{"compound": "Zr2CoCu", "space_group": "Pm", "system": "+1.5% uniaxial strain along [001]", "method": "r2SCAN", "density of states within about 0.2 eV of the Fermi energy [states/eV per atom]": 0.772, "average Fermi velocity [10⁵ m/s]": 2.470}
{"compound": "Ba2TiSnO6", "space_group": "#123", "method": "PBEsol", "E_f [eV atom⁻¹]": -2.76}
{"compound": "AgNiO2", "space_group": "#115", "method": "PET-OMat-S (machine-learned potential)", "mean atomic volume [Å³ per atom]": 12.7, "lab value": "AgNiO2 (R-3m): volume 11.45 Å³/atom (diffraction)"}
{"compound": "LiGaC", "space_group": "#216", "method": "PET-OMAD-S (machine-learned potential)", "bulk modulus K [GPa]": 127}
{"compound": "Al4PAs3", "space_group": "Pmm2", "method": "MACE-MPA-0+D3(BJ) (machine-learned potential)", "lowest zone-center optical phonon frequency (negative if imaginary) [cm⁻¹]": 88.67}
{"compound": "Ag2CuSn", "space_group": "P3m1", "system": "at 5 GPa", "method": "LDA", "density of states within about 0.2 eV of the Fermi energy [states/eV per atom]": 0.338}
{"compound": "siderite (FeCO3)", "system": "shear strain of +2.25% between the [1-100] and [0001] directions", "method": "PBEsol", "average distance from each atom to its closest neighbor [Å]": 1.455, "shortest Fe–neighbor distance in the first coordination shell [Å]": 2.092, "longest Fe–X distance (X = first-shell neighbor) [Å]": 2.127}
{"compound": "Fe3Co7", "space_group": "Amm2", "system": "-2% biaxial strain in the (001) plane", "method": "PBEsol", "theoretical VBM–CBM gap [eV]": 0.00}
{"compound": "TiW", "space_group": "Cmmm", "system": "-0.8% biaxial strain in the (010) plane", "method": "PBE", "lowest zone-center optical phonon frequency (negative if imaginary) [cm⁻¹]": 147.2}
{"compound": "Co2NiSi6", "space_group": "#71", "method": "PBEsol", "density of states within about 0.2 eV of the Fermi energy [states/eV per atom]": 0.222}
{"compound": "InGaN2", "space_group": "P3m1", "system": "-3% uniaxial strain along [1-100]", "method": "MACE-MPA-0 (machine-learned potential)", "E_strained − E_unstrained [meV atom⁻¹]": 6.241, "applied uniaxial stress (σ > 0 for tension) [GPa]": -4.847}
{"compound": "Ga4PBi2Sb", "space_group": "#121", "method": "PET-MAD-S 1.6+D3(BJ) (machine-learned potential)", "mean atomic volume [Å³ per atom]": 27.4}
{"compound": "Sr2Fe2Al", "space_group": "#5", "method": "PBE", "net magnetic moment μ [Bohr magnetons per atom]": 0.00}
{"compound": "Zn4InGaO7", "space_group": "#194", "method": "PBE", "lattice parameter a [Å]": 3.330, "c lattice constant [Å]": 33.37, "D_calc [g cm⁻³]": 5.783, "average distance from each atom to its closest neighbor [Å]": 2.001, "lab value": "a = 3.285, c = 32.906 Å (single crystal, single-crystal XRD)"}
{"compound": "ordered Hf0.5Zr0.5S2", "space_group": "#12", "system": "+1% (100) biaxial strain, out-of-plane dimension fixed", "method": "PBE+D3(BJ)", "hole effective mass (harmonic mean over directions) [m_0]": 0.671, "E_strained − E_unstrained [meV atom⁻¹]": 2.083, "mean in-plane stress σ∥ (positive = tensile) [GPa]": 1.625}
{"compound": "SrScCu10", "space_group": "P6/mmm", "system": "-1.5% uniaxial strain along [0001]", "method": "PBE", "density of states within about 0.4 eV of the Fermi energy [states/eV per atom]": 0.516, "E_strained − E_unstrained [meV atom⁻¹]": 1.337, "applied uniaxial stress (σ > 0 for tension) [GPa]": -2.179}
{"compound": "ordered Sc0.5Ga0.5N", "space_group": "#187", "method": "PBEsol", "E_f [eV atom⁻¹]": -1.10}
{"compound": "SrNaIn2", "space_group": "#225", "method": "r2SCAN", "remark": "without LO-TO splitting", "top zone-centre optical mode [cm⁻¹]": 149}
{"compound": "CoAg3", "space_group": "Pmm2", "system": "+3% uniaxial strain along [100]", "method": "SCAN", "remark": "doubtful", "average Fermi velocity [10⁵ m/s]": 6.738}
{"compound": "Bi4CoNi3O12", "space_group": "#2", "method": "r2SCAN", "net magnetic moment μ [Bohr magnetons per atom]": 0.05}
{"compound": "Hf3Ta2NbC6", "space_group": "#12", "system": "under biaxial strain of +2% in the (001) plane", "method": "PET-MAD-S 1.6 (machine-learned potential)", "E_strained − E_unstrained [meV atom⁻¹]": 12.79, "mean in-plane stress σ∥ (positive = tensile) [GPa]": 8.641}
{"compound": "tetragonal scheelite NaO4I", "method": "SevenNet-0 (machine-learned potential)", "E_f [eV atom⁻¹]": -0.71, "lab value": "formation enthalpy -429.3 kJ/mol, or -0.7416 eV/atom (298.15 K)"}
{"compound": "BaPbZr2O6", "space_group": "#25", "method": "MACE-MPA-0 (machine-learned potential)", "bulk modulus K [GPa]": 137}
{"compound": "ordered SnS0.6Se1.4", "space_group": "#156", "method": "WC", "theoretical lowest direct band-gap energy E_dir [eV]": 0.791}
{"compound": "ordered In0.5Ga0.5Sb", "space_group": "#46", "method": "PBEsol", "D_calc [g cm⁻³]": 5.627, "average distance from each atom to its closest neighbor [Å]": 2.697, "lattice parameter a [Å]": 8.941, "unit-cell edge length b [Å]": 8.951, "c lattice constant [Å]": 12.63}
{"compound": "Ni7Al2Ga2", "space_group": "#187", "method": "PBE", "lattice parameter a [Å]": 4.010, "c lattice constant [Å]": 9.857, "D_calc [g cm⁻³]": 7.309, "average distance from each atom to its closest neighbor [Å]": 2.377}
{"compound": "AlBP2", "space_group": "P-6m2", "method": "HSE06", "theoretical VBM–CBM gap [eV]": 0.80}
{"compound": "TlI", "space_group": "#225", "method": "optB88-vdW", "bulk modulus K [GPa]": 17, "lab value": "TlI (Cmcm): bulk modulus 17.1 GPa"}
{"compound": "ordered Ga0.5Al0.5Sb", "space_group": "#115", "method": "LDA", "theoretical VBM–CBM gap [eV]": 0.17}
{"compound": "Fe2Co3Pt3", "space_group": "#99", "system": "-1% uniaxial deformation along [100]", "method": "PBEsol", "net magnetic moment μ [Bohr magnetons per atom]": 1.45}
{"compound": "GaAlO3", "space_group": "#148", "method": "WC", "remark": "doubtful: it includes the strain energy of another functional's geometry", "relative energy vs. R3c ordering [meV atom⁻¹]": 14.47}
{"compound": "Y3AlO6", "space_group": "#146", "method": "PBEsol", "CBM effective mass [m_0]": 0.54}